DFT results

r2SCAN gives Cd2 La1 O6 Sb1 [P4_2/n] a maximum eigenvalue of the hole effective-mass tensor of 4.54 m_0, a VB1–VB2 splitting at the VBM of 0.29 eV, a smallest splitting between the lowest and next conduction bands near the conduction band minimum of 2.47 eV, a closest approach in energy of the top valence band to the next lower band around the VBM of 0.05 eV, an abs(Ec↑ − Ec↓) of 0.00 eV and a depth of the highest opposite-spin valence state below the valence band maximum of 0.00 eV.

a calculation of effective masses (r²SCAN on HSE06's structure, without spin-orbit coupling) gives Li2 Mg4 O5 [R-3m] (remark: or more) a maximum eigenvalue of the hole effective-mass tensor of 50 m_0.

r²SCAN+rVV10 gives As2 Ca1 Mg5 Sb2 [P-3m1] a maximum eigenvalue of the hole effective-mass tensor of 2.04 m_0, a VB1–VB2 splitting at the VBM of 0.00 eV, a smallest splitting between the lowest and next conduction bands near the conduction band minimum of 0.05 eV, a closest approach in energy of the top valence band to the next lower band around the VBM of 0.00 eV and a limited electron density-of-states effective mass of 1.57 m_0.

r2SCAN gives Ca1 O5 Sn2 [Cmcm] (remark: or more) a maximum eigenvalue of the hole effective-mass tensor of 50 m_0.

r2SCAN gives Cu3 S2 Se2 V1 [Cmm2] a maximum eigenvalue of the hole effective-mass tensor of 0.851 m_0, a VB1–VB2 splitting at the VBM of 0.03 eV and an n-type Nv*K* of 2.2.

r²SCAN+rVV10 gives Ge1 In1 S1 [R-3m] a maximum eigenvalue of the hole effective-mass tensor of 1.47 m_0, a VB1–VB2 splitting at the VBM of 0.14 eV, a smallest splitting between the lowest and next conduction bands near the conduction band minimum of 1.15 eV, a closest approach in energy of the top valence band to the next lower band around the VBM of 0.04 eV, an abs(Ec↑ − Ec↓) of 0.00 eV and a depth of the highest opposite-spin valence state below the valence band maximum of 0.00 eV.

r2SCAN gives calcium nitride [R-3c] a maximum eigenvalue of the hole effective-mass tensor of 3.12 m_0, a VB1–VB2 splitting at the VBM of 0.28 eV, a smallest splitting between the lowest and next conduction bands near the conduction band minimum of 1.97 eV and a closest approach in energy of the top valence band to the next lower band around the VBM of 0.03 eV.

r2SCAN predicts that Ca1 P2 Zn2 [P-3m1] has a maximum eigenvalue of the hole effective-mass tensor of 0.66 m_0, a VB1–VB2 splitting at the VBM of 0.00 eV, a smallest splitting between the lowest and next conduction bands near the conduction band minimum of 1.55 eV, a closest approach in energy of the top valence band to the next lower band around the VBM of 0.00 eV, an abs(Ec↑ − Ec↓) of 0.00 eV and a depth of the highest opposite-spin valence state below the valence band maximum of 0.00 eV.

r²SCAN+rVV10 gives Cr1 I1 S1 [Pmmn] a maximum eigenvalue of the hole effective-mass tensor of 3.49 m_0, a VB1–VB2 splitting at the VBM of 0.34 eV, a smallest splitting between the lowest and next conduction bands near the conduction band minimum of 0.00 eV and a closest approach in energy of the top valence band to the next lower band around the VBM of 0.03 eV.

r2SCAN predicts that marcasite-type iron diphosphide [Pnnm] has a maximum eigenvalue of the hole effective-mass tensor of 2.925 m_0, a VB1–VB2 splitting at the VBM of 0.02 eV and an n-type Nv*K* of 2.3.

r2SCAN predicts that rubidium zirconate [Cmc2_1] has a maximum eigenvalue of the hole effective-mass tensor of 36.99 m_0, a VB1–VB2 splitting at the VBM of 0.19 eV, a smallest splitting between the lowest and next conduction bands near the conduction band minimum of 0.91 eV and a closest approach in energy of the top valence band to the next lower band around the VBM of 0.02 eV.

r²SCAN+rVV10 predicts that BaMnAsF [P4/nmm] (remark: or more) has a maximum eigenvalue of the hole effective-mass tensor of 50 m_0.

r2SCAN gives NaMnBi [P4/nmm] a maximum eigenvalue of the hole effective-mass tensor of 3.59 m_0, a hole DOS mass of 2.23 m_0, a VB1–VB2 splitting at the VBM of 0.00 eV and a closest approach in energy of the top valence band to the next lower band around the VBM of 0.00 eV.

r2SCAN predicts that orthorhombic magnesium silicon nitride has a maximum eigenvalue of the hole effective-mass tensor of 3.16 m_0, a VB1–VB2 splitting at the VBM of 0.00 eV, a smallest splitting between the lowest and next conduction bands near the conduction band minimum of 1.08 eV, a closest approach in energy of the top valence band to the next lower band around the VBM of 0.00 eV, an abs(Ec↑ − Ec↓) of 0.00 eV and a depth of the highest opposite-spin valence state below the valence band maximum of 0.00 eV.

r²SCAN+rVV10 predicts that HfSeS [F-43m] has a maximum eigenvalue of the hole effective-mass tensor of 0.71 m_0, a VB1–VB2 splitting at the VBM of 0.00 eV and a limited electron density-of-states effective mass of 0.50 m_0.

r2SCAN predicts that Ba2GaTaO6 [Fm-3m] has a maximum eigenvalue of the hole effective-mass tensor of 2.03 m_0, a VB1–VB2 splitting at the VBM of 0.00 eV, a smallest splitting between the lowest and next conduction bands near the conduction band minimum of 0.00 eV, a closest approach in energy of the top valence band to the next lower band around the VBM of 0.00 eV, an abs(Ec↑ − Ec↓) of 0.00 eV and a depth of the highest opposite-spin valence state below the valence band maximum of 0.00 eV.

r2SCAN predicts that rock-salt silver chloride has a maximum eigenvalue of the hole effective-mass tensor of 0.81 m_0, a VB1–VB2 splitting at the VBM of 0.00 eV, a smallest splitting between the lowest and next conduction bands near the conduction band minimum of 5.00 eV and a closest approach in energy of the top valence band to the next lower band around the VBM of 0.00 eV.

r²SCAN+rVV10 gives O3 Sn1 Ti1 [P-31m] a maximum eigenvalue of the hole effective-mass tensor of 1.29 m_0, a VB1–VB2 splitting at the VBM of 1.74 eV, a smallest splitting between the lowest and next conduction bands near the conduction band minimum of 0.01 eV, a closest approach in energy of the top valence band to the next lower band around the VBM of 1.49 eV and an average in-plane hole effective mass of 1.29 m_0.

r²SCAN+rVV10 gives Cd3 Se5 Sn1 [P1] a maximum eigenvalue of the hole effective-mass tensor of 2.38 m_0, a VB1–VB2 splitting at the VBM of 0.09 eV, a smallest splitting between the lowest and next conduction bands near the conduction band minimum of 2.29 eV, a closest approach in energy of the top valence band to the next lower band around the VBM of 0.04 eV, an abs(Ec↑ − Ec↓) of 0.00 eV and a depth of the highest opposite-spin valence state below the valence band maximum of 0.00 eV.

r2SCAN gives Sb1 Si1 Te3 [R-3] a maximum eigenvalue of the hole effective-mass tensor of 0.63 m_0, a VB1–VB2 splitting at the VBM of 1.24 eV, a smallest splitting between the lowest and next conduction bands near the conduction band minimum of 0.42 eV, a closest approach in energy of the top valence band to the next lower band around the VBM of 1.10 eV and a r2SCAN n-type Fermi surface complexity factor Nv*K* of 1.0.

r²SCAN+rVV10 predicts that I1 Mg2 Sb1 [R-3m] (remark: or more) has a maximum eigenvalue of the hole effective-mass tensor of 50 m_0.

a calculation of effective masses (r²SCAN on HSE06+D3's structure, without spin-orbit coupling) predicts that alpha-hafnium nitride iodide has a maximum eigenvalue of the hole effective-mass tensor of 1.56 m_0, a VB1–VB2 splitting at the VBM of 0.26 eV, a smallest splitting between the lowest and next conduction bands near the conduction band minimum of 1.53 eV and a closest approach in energy of the top valence band to the next lower band around the VBM of 0.20 eV.

r²SCAN+rVV10 gives beta-indium monoselenide [P6_3/mmc] a maximum eigenvalue of the hole effective-mass tensor of 1.74 m_0, a VB1–VB2 splitting at the VBM of 1.17 eV, a smallest splitting between the lowest and next conduction bands near the conduction band minimum of 1.03 eV, a closest approach in energy of the top valence band to the next lower band around the VBM of 0.99 eV and an average effective mass of the heavier carrier of 0.32 m_0. As measured, InSe (3-layer polytype, R3m) has a hole mass of 0.73 m_e (in the basal plane, photoluminescence of acceptor levels).

r²SCAN+rVV10 gives alpha-mercurous molybdate [C2/c] a maximum eigenvalue of the hole effective-mass tensor of 4.22 m_0, a VB1–VB2 splitting at the VBM of 0.82 eV, a smallest splitting between the lowest and next conduction bands near the conduction band minimum of 0.44 eV, a closest approach in energy of the top valence band to the next lower band around the VBM of 0.58 eV, an abs(Ec↑ − Ec↓) of 0.00 eV and a depth of the highest opposite-spin valence state below the valence band maximum of 0.00 eV.